Calculated properties

r²SCAN gives Li2 Si2 Sr1 (space group I4/mmm, No. 139) a density of 2.450 g cm⁻³, an average nearest-neighbour interatomic distance of 2.668 angstrom, an a of 4.355 angstrom, a cell length c of 11.27 angstrom and an average of the 4 shortest interatomic distances from the Li site of 2.748 angstrom.
In experiments on NaVS2 (R-3m), a = 3.57, c = 19.65 Å (α-NaFeO2 type, hexagonal axes). GGA-PBE gives O3-NaVS$_2$ a density of 3.143 g cm⁻³, an average nearest-neighbour interatomic distance of 2.557 angstrom, an a of 3.587 angstrom, a cell length c of 19.63 angstrom and a shortest V–X distance (X any atom) of 2.463 angstrom.
PBE+D3(BJ) predicts that Al1 In3 N4 (space group Pmm2, No. 25) has a density of 5.831 g cm⁻³, an average nearest-neighbour interatomic distance of 1.983 angstrom, an a of 3.459 angstrom, a cell length b of 5.709 angstrom, a cell length c of 6.165 angstrom and an average of the 3 shortest interatomic distances from the In site of 2.066 angstrom.
DFT-LDA gives Sn5GeC4 (space group Imm2) a density of 6.844 g cm⁻³, an average nearest-neighbour interatomic distance of 2.166 angstrom, an a of 3.608 angstrom, a cell length b of 18.22 angstrom, a cell length c of 5.271 angstrom and an average of the 4 shortest interatomic distances from the C site of 2.175 angstrom.
GGA-PBEsol gives Al2 Ga1 Sb5 Sc2 (space group P1, No. 1) (Cm order with 42% unlike pairs) a density of 4.383 g cm⁻³ and an average nearest-neighbour interatomic distance of 2.694 angstrom.
GGA-PBE gives Ni1 Si4 Zr1 (space group R$\bar{3}$m, No. 166) a density of 4.576 g cm⁻³, an average nearest-neighbour interatomic distance of 2.400 angstrom, an a of 3.706 angstrom, a cell length c of 24.00 angstrom and an average of the 8 shortest interatomic distances from the Zr site of 2.785 angstrom.
GGA-PBE gives Ag1 H8 In1 Na4 (space group Cmmm, No. 65) a density of 2.516 g cm⁻³, an average nearest-neighbour interatomic distance of 2.040 angstrom, an a of 6.446 angstrom, a cell length b of 6.454 angstrom, a cell length c of 10.24 angstrom and an average of the 8 shortest interatomic distances from the Na site of 2.639 angstrom.
GGA-PBE predicts that Ga1 In1 O6 Sc2 (space group Cm, No. 8) (Cm order with 57% unlike pairs) has a density of 4.699 g cm⁻³ and an average nearest-neighbour interatomic distance of 1.963 angstrom.
Experimentally, unstrained AlSb (F-43m) has a density of 4.26 g/cm³ (300 K). GGA-PBE predicts that cubic AlSb (-1.5% biaxial strain in the (110) plane) has a density of 4.184 g cm⁻³, an average nearest-neighbour interatomic distance of 2.668 angstrom, a shortest center-to-vertex distance in the Al coordination polyhedron of 2.668 angstrom, a largest Al–ligand distance in the first coordination shell of 2.685 angstrom and an out-of-plane strain ε$_⊥$ for the (110) orientation of 0.936 %.
r²SCAN predicts that Pt1 Rb2 Si2 (space group P$\bar{3}$m1, No. 164) has a density of 3.439 g cm⁻³, an average nearest-neighbour interatomic distance of 2.712 angstrom, an a of 5.968 angstrom, a cell length c of 6.607 angstrom and a mean first-shell distance at the Si site of 2.103 angstrom.
PBE+D3(BJ) predicts that S8 Sn1 Ta1 W2 (space group Pmm2, No. 25) has a density of 6.729 g cm⁻³, an average nearest-neighbour interatomic distance of 2.452 angstrom, an a of 3.303 angstrom, a cell length b of 12.02 angstrom, a cell length c of 5.745 angstrom and an average of the 6 shortest interatomic distances from the Sn site of 2.570 angstrom.
Experimentally, PbS (Fm-3m) has a density of 7.5 g/cm³ (cubic) and a = 5.936 Å (cubic, 299 K). GGA-PBEsol gives rock-salt PbS a density of 7.713 g cm⁻³, an average nearest-neighbour interatomic distance of 2.953 angstrom, an a of 5.906 angstrom and an average of the 6 shortest interatomic distances from the S site of 2.953 angstrom.
In the lab, RbF (Fm-3m) shows a density of 3.8665 g/cm³ (NaCl structure) and a = 5.64 Å (cF8). GGA-PBEsol predicts that rock-salt RbF has a density of 3.885 g cm⁻³, an average nearest-neighbour interatomic distance of 2.816 angstrom, an a of 5.632 angstrom and an average of the 6 shortest interatomic distances from the Rb site of 2.816 angstrom.
In experiments on AlP (F-43m), the density is 2.4 g/cm³ (cubic, 300 K) and a = 5.463 Å (cubic). r²SCAN predicts that B3 AlP has a density of 2.349 g cm⁻³, an average nearest-neighbour interatomic distance of 2.370 angstrom, an a of 5.473 angstrom and an average of the 4 shortest interatomic distances from the P site of 2.370 angstrom.
r²SCAN predicts that Au2CoSn (space group Fm-3m) has a density of 13.47 g cm⁻³, an average nearest-neighbour interatomic distance of 2.839 angstrom, an a of 6.557 angstrom and an average of the 8 shortest interatomic distances from the Co site of 2.839 angstrom.
In experiments on unstrained SrTiO3 (Pm-3m), the density is 5.13 g/cm³ (specific gravity). GGA-PBEsol gives cubic SrTiO$_3$ (+2.4% biaxial strain in the (110) plane) a density of 4.987 g cm⁻³, an average nearest-neighbour interatomic distance of 2.116 angstrom, a shortest center-to-vertex distance in the O coordination polyhedron of 1.957 angstrom, a largest O–ligand distance in the first coordination shell of 1.995 angstrom and an out-of-plane strain ε$_⊥$ for the (110) orientation of -1.458 %.
r2SCAN+D3(BJ) gives Ga3 In5 S8 (space group P3m1, No. 156) a density of 4.416 g cm⁻³, an average nearest-neighbour interatomic distance of 2.452 angstrom, an a of 3.753 angstrom, a cell length c of 32.05 angstrom and an average of the 3 shortest interatomic distances from the S site of 2.452 angstrom.
DFT-LDA predicts that Ba2 O6 Sb1 Ta1 (space group Fm$\bar{3}$m, No. 225) has a density of 7.534 g cm⁻³, an average nearest-neighbour interatomic distance of 2.196 angstrom, an a of 8.404 angstrom and an average of the 6 shortest interatomic distances from the Sb site of 2.234 angstrom.
rev-vdW-DF2 predicts that Br2 Cu2 Te1 (space group Pmmm, No. 47) has a density of 4.639 g cm⁻³, an average nearest-neighbour interatomic distance of 2.403 angstrom, an a of 3.766 angstrom, a cell length b of 4.223 angstrom, a cell length c of 9.330 angstrom and an average of the 4 shortest interatomic distances from the Te site of 2.552 angstrom.
GGA-PBEsol predicts that Co1 Ir1 Ru1 W1 (space group Pmmm, No. 47) has a density of 16.83 g cm⁻³, an average nearest-neighbour interatomic distance of 2.633 angstrom, an a of 3.711 angstrom, a cell length b of 3.735 angstrom, a cell length c of 3.816 angstrom and an average of the 12 shortest interatomic distances from the W site of 2.655 angstrom.
r²SCAN predicts that Ge2 Ru2 Th1 (space group I4/mmm, No. 139) has a density of 10.55 g cm⁻³, an average nearest-neighbour interatomic distance of 2.611 angstrom, an a of 4.287 angstrom, a cell length c of 9.920 angstrom and an average of the 4 shortest interatomic distances from the Ru site of 2.444 angstrom.
r²SCAN gives YHg (space group Pm-3m) (+2% biaxial strain in the (001) plane) a density of 9.282 g cm⁻³, an average nearest-neighbour interatomic distance of 3.229 angstrom, a shortest center-to-vertex distance in the Y coordination polyhedron of 3.229 angstrom, a largest Y–ligand distance in the first coordination shell of 3.229 angstrom and an out-of-plane strain ε$_⊥$ for the (001) orientation of -2.228 %.
GGA-PBEsol gives AlGaAs2 (space group Cc) a density of 4.452 g cm⁻³, an average nearest-neighbour interatomic distance of 2.458 angstrom, an a of 8.019 angstrom, a cell length b of 13.89 angstrom, a cell length c of 7.723 angstrom and a lattice angle β of the conventional cell of 121.2 deg.
As measured, S2 V1 (P-3m1) has a = 3.22 Å. PBE+D3(BJ) predicts that S2 V1 (space group P$\bar{3}$m1, No. 164) has a density of 3.985 g cm⁻³, an average nearest-neighbour interatomic distance of 2.332 angstrom, an a of 3.140 angstrom, a cell length c of 5.614 angstrom and an average of the 6 shortest interatomic distances from the V site of 2.332 angstrom.